Simulation summary

When a 2D form of ordered PtSe1.5Te0.5 (P21/m) (1 monolayer) is calculated with DFT-r2SCAN, the theoretical bandgap is 0.59 eV.
We ran HISS on the BaScAuS3(010) surface (P21/m) (film thickness 9.8 Å) and found that its theoretical bandgap is 2.37 eV.
When KInBr3 (R3) is calculated with DFT-HSE06, the theoretical bandgap is 2.39 eV.
We ran r2SCAN+rVV10 on the (110) surface of SrPdTe (I41md) (14.1 Å film) and found that its theoretical bandgap is 0.62 eV.
We ran M06-SX on Na4CuAgCl6 (Cmmm) and found that its theoretical bandgap is 3.44 eV.
When ordered Cd0.5Zn0.5S0.5Se0.5 (Pmn21) is calculated with DFT-HSE06, the theoretical bandgap is 2.21 eV. As measured, Cd0.5Zn0.5S0.5Se0.5 (wurtzite, P63mc) has a band gap of 2.45 eV (film, 300 K, optical transmission).
We ran rev-vdW-DF2 on ordered HfSe0.75S0.25Te (Cm) and found that its theoretical bandgap is 0.00 eV.
We ran DFT-r2SCAN on Hg2Mg2S3Te (P4mm) and found that its theoretical bandgap is 0.00 eV.
When a 2D form of ZrBrCl (R3m) (3 monolayers) is calculated with BEEF-vdW (remark: doubtful: the gap is so narrow that the bands may be crossed or inverted), the theoretical bandgap is 0.09 eV.
When Mn6FeCo5 (Immm) is calculated with HISS, the theoretical bandgap is 0.00 eV.
When MoPt2Se2S3Te (P1) is calculated with DFT (LDA), the theoretical bandgap is 0.18 eV.
We ran optB88-vdW on LiAuHg4In2S8 (Pm) and found that its theoretical bandgap is 0.81 eV.
When ordered Ba0.25Sr0.75Po (Pm-3m) is calculated with HSE12s, the theoretical bandgap is 2.12 eV.
When VPt5Ni6 (Immm) is calculated with DFT-HSE06, the theoretical bandgap is 0.00 eV.
When ordered Ba2Cu2Te0.5S0.5Se2 (P-1) is calculated with B3PW91, the theoretical bandgap is 2.19 eV.
When the (001) surface of PbVO3Cl (Pnma) (7.1 Å film) is calculated with HISS+SOC, the theoretical bandgap is 4.01 eV. Experiment gives bulk PbVO3Cl (Pnma) a band gap of 2.25 eV (powder, diffuse reflectance).